First-principles data

| crystal | symmetry | system | experiment | method | remark | result |
|---|---|---|---|---|---|---|
| Rh4TiAl5 | P4/mmm | - | - | rev-vdW-DF2 | doubtful: it includes the strain energy of another functional's geometry | E_form -0.92 eV atom⁻¹ |
| PtNiCuAl3 | P4mm | - | - | PET-OMat-S (machine-learned potential) | - | C44 89.22 GPa; Hill-averaged Poisson ratio 0.371 |
| Ba₂Ga₂O₅ | No. 74 | - | - | HSEsol+SOC | - | calculated minimum direct band gap 2.783 eV |
| TaRhNi₂ | No. 119 | - | - | HSE06 | doubtful: it includes the strain energy of another functional's geometry | E_form -0.43 eV atom⁻¹ |
| TaPt₄ | No. 87 | - | - | r²SCAN | - | density ρ 20.49 g/cm3; ⟨d_NN⟩ 2.772 angstrom; unit-cell parameter a 6.300 angstrom; c 3.925 angstrom; mean bond length between the Ta site and its 12 nearest neighbours 2.795 angstrom |
| LaMnFeSi₂ | No. 119 | - | - | HSE03 | - | electronic DOS in a window of about ±0.2 eV centered on the Fermi energy 0.344 states/eV per atom; spin polarization near E_F -42.70 %; maximum site-projected spin moment 4.059 μ_B |
| CsNa₂RhCl₆ | No. 148 | - | - | HSE06 | - | calculated minimum direct band gap 3.777 eV |
| CuCNS | No. 186 | -1% biaxial strain in the (10-10) plane | - | r²SCAN | - | strain-induced change in total energy 1.424 meV/atom; average of the two in-plane principal stresses (tension taken as positive) -1.352 GPa |
| As2SeSCl2 | Pm | - | - | rSCAN | doubtful: it includes the strain energy of another functional's geometry | ΔH_mix relative to AsSCl (P21/m) and AsSeCl (P21/m) 2.738 meV/atom |
| ordered Si₀.₅Sn₀.₅ | No. 186 | -1% biaxial strain in the (0001) plane | - | PBEsol | - | lowest optical phonon frequency at Γ (imaginary shown as negative) 34.67 1/cm |
| 3R-MoSe₂ | - | -2.4% uniaxial strain along [0001] | unstrained MoSe2 (P63/mmc): thermal conductivity = 30 W/(m K) (in the basal plane, 295 K, frequency-domain magneto-optical Kerr effect), thermal conductivity = 2.5 W/(m K) (along c, 295 K, time-domain thermoreflectance) | rev-vdW-DF2 | - | lowest optical phonon frequency at Γ (imaginary shown as negative) 166.6 1/cm; average κ_L at room temperature 28.03 W m-1 K-1; lattice contribution to the thermal conductivity normal to the c axis at room temperature 39.60 W m-1 K-1; lattice thermal conductivity κ_L along c at room temperature 4.894 W m-1 K-1; isotropic average of the lattice thermal conductivity tensor at room temperature in the absence of isotopic disorder 30.66 W m-1 K-1 |
| CaLaN₄ | No. 5 | - | - | PBEsol | - | longitudinal acoustic velocity (polycrystalline average) 5.283 km s⁻¹; v_t (polycrystal) 2.779 km s⁻¹; Debye temperature (elastic) 388.2 K |
| ZnSnP₂ | No. 115 | - | - | PET-OMat-S (machine-learned potential) | - | average volume per atom 23.2 Å3/atom |
| SrRh₂As₂ | No. 139 | - | - | HSE06 | - | calculated band gap 0.00 eV |
| Mg₂Ir₃Zn₃ | No. 38 | - | - | PET-MAD-S 1.6 (machine-learned potential) | - | lowest optical phonon frequency at Γ (imaginary shown as negative) 72.27 1/cm |
| ZrGeO₄ | No. 141 | - | - | PBEsol | - | hole effective mass m_h* harmonically averaged over directions 2.346 mₑ; polycrystalline shear modulus in the Voigt-Reuss-Hill approximation 84.56 GPa; E_VRH 223.0 GPa; C11 355.2 GPa; C12 79.79 GPa; C13 142.4 GPa |